DFT results

3R-CaSi2 (R-3m), (11-20) surface, 5.7 Å film; GGA-PBEsol; calculated VBM–CBM gap 0.00 eV; vs experiment: bulk CaSi2 (3-layer polytype, R-3m): band gap = 0 eV (metallic, no gap)
HfO₂ (#137); revPBE; calculated widest gap in the density of states around E_F 4.911 eV; calculated gap between the highest occupied and lowest unoccupied levels 4.911 eV; vs experiment: HfO2 (monoclinic, P21/c): band gap = 5.7 eV
Ru, (101̄0) facet, slab thickness = 14.1 Å; GGA-PBEsol (remark: doubtful: it includes the strain energy of another functional's geometry); surface formation energy 3.45 J m-2
GeSb₂SeTe₃, neutral Se_Sb (site 1 of 2) in a sheet, periodic cell with 28 atoms; LDA (remark: doubtful); net spin magnetization integrated over the cell 0.000 Bohr magnetons; maximum spin magnetic moment on a single atom 0.000 Bohr magnetons
Au3Cd2 (C2/m), (001) surface, 14.2 Å film; PBEsol+D3(BJ); work function φ 4.47 eV
ZrTi₂N₃ (#71), (010) facet, slab thickness = 8.8 Å; PET-OMAD-S (machine-learned potential); surface formation energy 1.31 J m-2
ordered Cd₀.₅Zn₀.₅Se₀.₅Te₀.₅ (#160); GGA-PBE; mean atomic volume 29.6 A^3/atom
InGaAlAs₃ (#44), (010) facet, slab thickness = 8.3 Å; GGA-PBE; E_vac − E_CBM 3.93 eV
CoNiAl2 (Pmc21), (010) surface, 4.9 Å film; revPBE (remark: doubtful: it includes the strain energy of another functional's geometry); surface formation energy 1.66 J m-2
Ga₃Al₄P₇ (#160), Pb_Ga (site 3 of 3), sublattice concentration 1/9; r²SCAN; substitutional energy 2.39 eV
Sn₂Ge₃Si₇ (#156); MACE-MPA-0 (machine-learned potential); bulk elastic modulus 70 GPa
GeSiCSn (#156), Sb_Sn, sublattice concentration 1/9; GGA-PBEsol; a-axis lattice constant 3.720 Å; lattice parameter c 6.161 Å; average distance from the dopant site to its 3 nearest neighbors 2.269 Å; relative change in volume per atom 0.608 %